Simulation summary

We ran r2SCAN on Ru$_{2}$GdSi$_{2}$ (No. 139) and found that its magnetic moment is 1.44 μB per atom. In the lab, it shows a saturation moment per atom of 1.4 μB (ThCr2Si2-type tetragonal, forced ferromagnetic, single crystal, 5 K, magnetization). We ran PBEsol on VNaN$_{2}$ (No. 227) and found that its formation energy is -0.62 eV per atom. We ran PET-OMat-S (machine-learned potential) on MoFe2Ni5 (I4/mmm) and found that its bulk modulus is 187 GPa. We ran r2SCAN-L on Au$_{4}$PtY (No. 216) and found that its density of states within about 0.2 eV of the Fermi level is 0.574 states/eV per atom. We ran r2SCAN+D3(BJ) on SO2 (Aea2) (at 1.5 GPa) and found that its hole mass (harmonic mean over directions) is 1.635 m_e. We ran r2SCAN on Co$_{2}$LaP (No. 65) (spins ferromagnetic) and found that its calculated band gap is 0.00 eV. We ran PBEsol on Mn$_{3}$VSe$_{6}$ (No. 148) (-0.8% biaxial strain in the (0001) plane) and found that its volume is 17.6 Å³ per atom. We ran PBEsol on Zn$_{4}$MgSTe$_{4}$ (No. 119) and found that its electron effective mass is 0.12 electron masses. When Ga$_{4}$Se$_{3}$S (No. 186) is calculated with LDA, the hole mass (harmonic mean over directions) is 0.276 m_e. When FeRbCs$_{2}$F$_{6}$ (No. 87) (spins ferromagnetic) is calculated with r2SCAN (remark: doubtful: it includes the strain energy of another functional's geometry), the formation energy is -2.94 eV per atom. When Ge7Si (P-4m2) is calculated with LDA, the calculated smallest direct gap is 0.349 eV. We ran HSE06 on AuCdF$_{5}$ (No. 2) (-2.25% biaxial strain in the (001) plane) and found that its calculated smallest direct gap is 4.571 eV and its hole mass (harmonic mean over directions) is 1.970 m_e. When Te2O2SeS (Pm) is calculated with rev-vdW-DF2 (remark: doubtful: it relaxed to a cell whose proportions differ from the given one's by over 8%), the extinction coefficient at 193 nm is 1.466. We ran r2SCAN on Ni$_{4}$PtCoW$_{6}$ (No. 38) (-4.5% biaxial strain in the (100) plane, other dimensions held) and found that its density of states within about 0.4 eV of the Fermi level is 0.698 states/eV per atom, its energy relative to the unstrained cell is 136.5 meV/atom and its mean in-plane stress, positive in tension is -40.47 GPa. When CoSn$_{2}$N$_{2}$ (No. 139) is calculated with HSE06, the calculated band gap is 0.00 eV. We ran r2SCAN on FePdS2 (P-6m2) (remark: doubtful) and found that its volume is 16.0 Å³ per atom. We ran PBEsol on YLuH2O2S2 (Pm) and found that its formation energy is -2.11 eV per atom. We ran optB86b-vdW on Fe$_{6}$CN$_{2}$ (No. 162) (at 15 GPa) and found that its magnetic moment is 0.80 μB per atom. We ran SCAN0 on FeRbSe$_{2}$ (No. 15) and found that its calculated band gap is 3.03 eV. When In$_{4}$PdNi$_{3}$Sr$_{4}$ (No. 6) (-2% biaxial strain in the (010) plane) is calculated with SevenNet-l3i5 (machine-learned potential), the energy relative to the unstrained cell is 2.788 meV/atom and the mean in-plane stress, positive in tension is -0.938 GPa. We ran HSE06 on AuCd2InS4 (I-42m) and found that its volume is 24.9 Å³ per atom. When CdS (No. 136) is calculated with HSE06, the calculated band gap is 2.36 eV. Experimentally, CdS (P63mc) has a band gap of 2.5 eV. When TiSn$_{2}$HfS$_{8}$ (No. 12) is calculated with r2SCAN, the volume is 22.7 Å³ per atom. We ran r2SCAN on RhRuZrMg (No. 216) and found that its density of states within about 0.4 eV of the Fermi level is 0.521 states/eV per atom.